{"compound": "Co₇Ni₅", "space_group": "Pmm2, #25", "system": "neutral nickel vacancy defect (Vac_Ni) (next to 5 Co and 7 Ni), 36-atom cell, Ni-rich", "method": "MACE-MPA-0 (machine-learned potential)", "ΔE_f [eV]": 1.70}
{"compound": "C₄Hf₂NbW", "space_group": "C2/m, #12", "system": "(010) surface plane, 4.7 Å film", "method": "r2SCAN+SOC", "remark": "doubtful: it includes the strain energy of another functional's geometry", "E_surf [J/m²]": 3.40}
{"compound": "Nb₃O₁₀Ta", "space_group": "P1, #1", "system": "neutral niobium vacancy defect (Vac_Nb) (site 2 of 3), 28-atom cell", "method": "r2SCAN+D3(BJ)", "total spin magnetic moment of the cell [μ_B]": 1, "maximum site-projected spin moment [μ_B]": 0.399}
{"compound": "Hf6C", "space_group": "P-31m", "system": "Ge substituting for C, 1 in 4", "method": "PET-OMat-S (machine-learned potential)", "ΔE_sub [eV]": 3.12}
{"compound": "Li2PbGeCl6", "space_group": "R3", "system": "neutral Ge-on-Cl antisite (site 2 of 2), 40-atom cell", "method": "WC", "total spin magnetic moment of the cell [μ_B]": 1, "maximum site-projected spin moment [μ_B]": 0.596}
{"compound": "bismuth diselenide", "space_group": "C2/m, #12", "system": "2D sheet, 2 layers", "method": "rVV10", "cleaving energy [J/m²]": 0.59}
{"compound": "Ga₇Ni₃", "space_group": "Im3̄m, #229", "system": "neutral nickel vacancy defect (Vac_Ni), 40-atom cell, Ga-rich", "method": "r2SCAN", "ΔE_f [eV]": 0.48}
{"compound": "ScAuOSe", "space_group": "P21", "system": "Cd substituting for Au (6-fold site), 1 in 8", "method": "PBEsol", "remark": "doubtful: a label or description may not fit the structure that was computed", "avg. dopant–NN distance (2 neighbors) [Å]": 2.752}
{"compound": "AgAlO₈SSe", "space_group": "Cm, #8", "method": "PBEsol", "highest Γ-point phonon frequency of the simulation cell [cm^-1]": 1178}
{"compound": "PtSe₂TaTe₂", "space_group": "P3̄m1, #164", "method": "r2SCAN+rVV10", "unit-cell edge length a [Å]": 3.711, "lattice parameter c [Å]": 12.34}
{"compound": "Ge₅Mo₃Si₃W", "space_group": "P4mm, #99", "system": "neutral germanium-on-silicon antisite defect (Ge_Si) (next to 1 Ge, 1 Mo, 4 Si and 4 W), 48-atom cell, from the pure elements", "method": "PET-OMat-S (machine-learned potential)", "ΔE_f [eV]": 0.67}
{"compound": "Mg2PtSn", "space_group": "P63/mmc", "system": "(0001) surface, 4.2 Å film", "method": "PET-MAD-S 1.6 (machine-learned potential)", "E_surf [J/m²]": 1.01}
{"compound": "chalcopyrite ZnSiP2", "space_group": "I-42d", "method": "r2SCAN", "unit-cell edge length a [Å]": 5.380, "lattice parameter c [Å]": 10.46, "measured": "a = 5.4, c = 10.44 Å"}
{"compound": "Pt2Sn3", "space_group": "P63/mmc", "method": "HSE03+SOC", "electronic DOS in a window of about ±0.4 eV centered on the Fermi energy [states/eV per atom]": 0.275}
{"compound": "B₃CV₃", "space_group": "Cmcm, #63", "system": "(001) surface plane, 4.4 Å film", "method": "PBEsol", "electronic DOS in a window of about ±0.2 eV centered on the Fermi energy [states/eV per atom]": 0.568}
{"compound": "Ba10As3P3", "space_group": "Amm2", "method": "r2SCAN", "electronic DOS in a window of about ±0.4 eV centered on the Fermi energy [states/eV per atom]": 0.340}
{"compound": "BiSb3TeS5", "space_group": "Pm", "method": "MS0", "calculated E_g [eV]": 0.57}
{"compound": "Br₂O₂Pb₄S", "space_group": "C2/m, #12", "system": "2D sheet, 1 layer", "method": "vdW-DF-cx", "electron effective mass m* [m₀]": 0.33}
{"compound": "CdHg₂Se₅Zn₂", "space_group": "I4̄m2, #119", "system": "(100) surface plane, 6.3 Å film", "method": "PBEsol", "E_surf [J/m²]": 0.33}
{"compound": "CdHg2Se2Te", "space_group": "Cmc21", "method": "Stillinger-Weber (force field)", "remark": "without LO-TO splitting", "highest-frequency Γ mode without LO–TO splitting [cm^-1]": 229}
{"compound": "TaCuZn2", "space_group": "P4mm", "system": "(110) surface, 5.9 Å film", "method": "HISS+SOC", "remark": "doubtful: it includes the strain energy of another functional's geometry", "E_surf [J/m²]": 1.96}
{"compound": "GaMg₂Y₃", "space_group": "C2/m, #12", "method": "PBEsol", "calculated E_g [eV]": 0.00}
{"compound": "beta-Cu₃Ti", "system": "(100) surface plane, 6.4 Å film", "method": "r2SCAN+D3(BJ)", "WF [eV]": 4.61}
{"compound": "BaCaZnBi2", "space_group": "Cmc21", "system": "Sn substituting for Bi (8-fold site), 1 in 12", "method": "SG4", "calculated energy gap between occupied and unoccupied states [eV]": 0.000}
{"compound": "rocksalt lead(II) telluride", "space_group": "Fm3̄m, #225", "system": "platinum incorporated on the lead sublattice (Pt_Pb), 1 in 16", "method": "r2SCAN+rVV10", "remark": "doubtful", "ΔE_sub [eV]": 2.32}
{"compound": "Hf₂Se₆Ta", "system": "neutral hafnium vacancy defect (Vac_Hf) in a sheet, 27-atom cell", "method": "rMS-RPBEl", "remark": "doubtful", "WF [eV]": 5.60}
{"compound": "IrRh₄", "space_group": "R3̄m, #166", "system": "cobalt incorporated on the rhodium sublattice (Co_Rh) (next to 3 Ir and 9 Rh), 1 in 28", "method": "r2SCAN", "ΔE_sub [eV]": 0.19}
{"compound": "strontium stannate", "space_group": "Imma, #74", "system": "iron incorporated on the tin sublattice (Fe_Sn), 1 in 6", "method": "r2SCAN+rVV10", "total spin magnetic moment of the cell [μ_B]": 4, "maximum site-projected spin moment [μ_B]": 3.425}
{"compound": "IrPdYb", "space_group": "Imma, #74", "method": "SCAN", "remark": "doubtful: the cell and its end members may not have kept one structure", "E_mix (ref. YbIr₂ and YbPd₂, both Fd3̄m) [meV/atom]": 29.56}
{"compound": "lithium hexafluoroplumbate", "space_group": "R3, #146", "system": "manganese incorporated on the lithium sublattice (Mn_Li) (site 1 of 2), 1 in 8", "method": "HISS", "calculated max. energy gap near E_F [eV]": 4.392, "calculated energy gap between occupied and unoccupied states [eV]": 0.119, "total spin magnetic moment of the cell [μ_B]": 6, "maximum site-projected spin moment [μ_B]": 4.157}
{"compound": "Ni₄Ti₃", "space_group": "R3̄, #148", "system": "platinum incorporated on the nickel sublattice (Pt_Ni) (8-fold site), 1 in 16", "method": "r2SCAN", "ΔE_sub [eV]": -0.83}
{"compound": "AuCu", "space_group": "Pmma, #51", "system": "neutral gold-on-copper antisite defect (Au_Cu), 32-atom cell", "method": "r2SCAN", "avg. 1NN radial relaxation around the defect (+ outward, − inward) [Å]": 0.051, "largest atomic shift in the host crystal [Å]": 0.121}